{"compound": "trigonal LaSc3Al8", "space_group": "P3m1, trigonal", "method": "r2SCAN meta-GGA", "unit-cell parameter a [Å]": 5.445, "c-axis length [Å]": 8.956}
{"compound": "In5AlP4Sb2", "space_group": "P1", "system": "Ru substituting for In (site 1 of 5), 1 in 20", "method": "GGA-PBEsol", "remark": "doubtful", "energy of substitution [eV]": 1.00}
{"compound": "wurtzite ZnTe", "space_group": "P63mc", "system": "Ag substituting for Zn, 1 in 18", "method": "r2SCAN+rVV10", "computed maximum bandgap in the neighbourhood of the Fermi energy [eV]": 1.732, "computed E_LUMO − E_HOMO [eV]": 0.000, "experiment": "ZnTe (P63mc): band gap = 2.3 eV (nanostructure, micro-photoluminescence of single nanowires at room temperature)"}
{"compound": "tetragonal Nb2Ni", "space_group": "I4/mcm, tetragonal", "method": "DFT-LDA", "electronic DOS in a window of about ±0.2 eV centered on the Fermi energy [states/eV per atom]": 1.221}
{"compound": "Sb3Te2Se2", "space_group": "C2/m", "system": "S substituting for Te, 12.5% S", "method": "optB86b-vdW", "remark": "doubtful: the cells may differ in a second way, such as a distortion that only some of them made, so their differences needn't come from the stated change", "electronic DOS in a window of about ±0.4 eV centered on the Fermi energy [states/eV per atom]": 0.335}
{"compound": "trigonal HfPt4Se10", "space_group": "P-3m1, trigonal", "system": "neutral native Pt interstitial, 45-site supercell", "method": "rVV10", "electronic DOS in a window of about ±0.4 eV centered on the Fermi energy [states/eV per atom]": 0.248}
{"compound": "orthorhombic TiNb5Mo6", "space_group": "Immm, orthorhombic", "system": "neutral Mo vacancy (next to 7 Nb and 1 Ti), 24-site supercell", "method": "TASK", "electronic DOS in a window of about ±0.4 eV centered on the Fermi energy [states/eV per atom]": 0.869}
{"compound": "orthorhombic LaAuZn2 (001)", "space_group": "Cmcm, orthorhombic", "system": "10.1 Å thick film", "method": "HSE06 hybrid DFT", "electronic DOS in a window of about ±0.2 eV centered on the Fermi energy [states/eV per atom]": 0.582}
{"compound": "hexagonal HfNiAl (10-10)", "space_group": "P-62m, hexagonal", "system": "5.9 Å thick film", "method": "r2SCAN meta-GGA", "electronic DOS in a window of about ±0.2 eV centered on the Fermi energy [states/eV per atom]": 0.755}
{"compound": "monoclinic ordered WSe0.5Te1.5", "space_group": "P2/m, monoclinic", "system": "2D form, 2 layers thick", "method": "r2SCAN meta-GGA", "ionization potential (IP) [eV]": 4.63}
{"compound": "Hf6In2S", "space_group": "Fm-3m", "system": "(111) surface, 10.5 Å film", "method": "r2SCAN+D3(BJ)", "surface energy σ [J/m²]": 2.27}
{"compound": "tetragonal ZnGa2S4", "space_group": "P-42m, tetragonal", "system": "S-site P, 1/16 substitution", "method": "DFT-LDA", "remark": "doubtful: it includes the strain energy of another functional's geometry", "energy of substitution [eV]": 2.33}
{"compound": "corundum-type V2O3", "space_group": "R-3c, rhombohedral", "system": "vanadium-site Zr, 1/16 substitution", "method": "r2SCAN meta-GGA", "energy of substitution [eV]": -2.07}
{"compound": "cubic IrCo2Ga", "space_group": "F-43m, cubic", "system": "Co-site Mn (next to 4 Co and 4 Ir), 25% Mn substitution", "method": "r2SCAN meta-GGA", "electronic DOS in a window of about ±0.4 eV centered on the Fermi energy [states/eV per atom]": 0.472, "spin polarization ratio near the Fermi energy [%]": -19.29, "total spin magnetic moment of the cell [μ_B]": 8.732, "largest local magnetic moment (spin contribution) [μ_B]": 3.452}
{"compound": "ZrMnGe", "system": "slab cut parallel to the (001) plane, ca. 14 Å thick, in the ordered crystal's own setting, outermost Zr sites occupied by Ta", "method": "r2SCAN meta-GGA", "electronic DOS in a window of about ±0.2 eV centered on the Fermi energy [states/eV per atom]": 0.516, "spin polarization ratio near the Fermi energy [%]": -18.38, "largest local magnetic moment (spin contribution) [μ_B]": 3.408}
{"compound": "orthorhombic Ta5Nb4", "space_group": "Fmmm, orthorhombic", "method": "GGA-PBEsol", "heat of formation [eV/atom]": 0.00}
{"compound": "hexagonal V2WMoS8", "space_group": "P-6m2, hexagonal", "system": "neutral antisite Mo on the vanadium sublattice, 36-site supercell", "method": "PBEsol+DMFT", "highest long-lived on-site d-electron moment in the paramagnetic (PM) phase [μ_B]": 0.468, "maximum equal-time d-shell moment [μ_B]": 1.807}
{"compound": "tetragonal MgWO4", "space_group": "I4_1/a, tetragonal", "method": "r2SCAN meta-GGA", "heat of formation [eV/atom]": -2.55, "experiment": "MgWO4 (P2/c): formation enthalpy = -366.3 kcal/mol (298 K)"}
{"compound": "monoclinic TiV5Co5Ir", "space_group": "Cm, monoclinic", "method": "PET-OMat-S (machine-learned potential)", "shear sound speed (polycrystalline) [km s⁻¹]": 2.226, "Θ_D (elastic) [K]": 321.2}
{"compound": "tetragonal Sc2NiAl8", "space_group": "P4/mmm, tetragonal", "system": "Sc-site Lu, 1/8 substitution", "method": "HSE06 hybrid DFT", "energy of substitution [eV]": 0.25}
{"compound": "PtZnIn", "system": "slab cut parallel to the (110) plane, ~11 Å thick", "method": "MS0", "workfunction [eV]": 4.37}
{"compound": "orthorhombic ordered Zr2Al0.75In0.25", "space_group": "Imm2, orthorhombic", "method": "GGA-PBEsol", "longitudinal wave speed c_L in a polycrystal [km s⁻¹]": 5.386, "shear sound speed (polycrystalline) [km s⁻¹]": 2.942, "Θ_D (elastic) [K]": 357.7}
{"compound": "monoclinic ordered Sc0.625In0.375N", "space_group": "P2/m, monoclinic", "system": "Sc-site Ti (site 3 of 4), 1/10 substitution", "method": "HSE06 hybrid DFT", "remark": "doubtful: a hybrid seldom loses a moment, so this one has probably kept a false state from its start", "computed maximum bandgap in the neighbourhood of the Fermi energy [eV]": 1.993, "computed E_LUMO − E_HOMO [eV]": 0.000, "total spin magnetic moment of the cell [μ_B]": 0.000, "largest local magnetic moment (spin contribution) [μ_B]": 0.000}
{"compound": "rhombohedral InGa3P3As", "space_group": "R3m, rhombohedral", "method": "HSE06 hybrid DFT", "computed minimum direct band gap [eV]": 1.122}
{"compound": "V8Mo3WNi4", "space_group": "I4/mmm", "method": "GGA-PBEsol", "electronic DOS in a window of about ±0.4 eV centered on the Fermi energy [states/eV per atom]": 1.201, "highest Γ-point phonon frequency of the simulation cell [1/cm]": 329.9}
{"compound": "La2CrIr3P4", "space_group": "P-4m2", "system": "neutral Cr-on-P antisite (site 1 of 3), 30-atom cell", "method": "PBEsol+DMFT", "remark": "not the ground state", "highest long-lived on-site d-electron moment in the paramagnetic (PM) phase [μ_B]": 2.736, "maximum equal-time d-shell moment [μ_B]": 3.180}
{"compound": "AlVO4", "space_group": "Cmcm", "system": "(110) surface, 13.6 Å film", "method": "PET-OMat-S (machine-learned potential)", "surface energy σ [J/m²]": 1.27}
{"compound": "rhombohedral Ti2In2N (11-20)", "space_group": "R-3m, rhombohedral", "system": "6.2 Å thick film", "method": "GGA-PBEsol", "computed bandgap [eV]": 0.00}
{"compound": "tetragonal ordered Ga0.25Al0.75As", "space_group": "I-42m, tetragonal", "system": "neutral antisite Ga on the Al sublattice (site 2 of 2), pure-element reservoirs, 32-atom supercell", "method": "TM", "remark": "doubtful: it includes the strain energy of another functional's geometry", "ΔE_f [eV]": 0.20}
{"compound": "Mn2AuC", "space_group": "P63/mmc", "method": "r2SCAN meta-GGA", "unit-cell parameter a [Å]": 2.927, "c-axis length [Å]": 13.12}
{"compound": "orthorhombic ordered Sn0.125Ge0.875", "space_group": "Imm2, orthorhombic", "system": "neutral Ge vacancy (site 5 of 7), 32-atom supercell, Ge-rich conditions", "method": "HSE06 hybrid DFT", "remark": "doubtful: it includes the strain energy of another functional's geometry", "ΔE_f [eV]": 2.25}
{"compound": "Al5In3", "space_group": "Amm2", "method": "GGA-PBEsol", "computed bandgap [eV]": 0.00}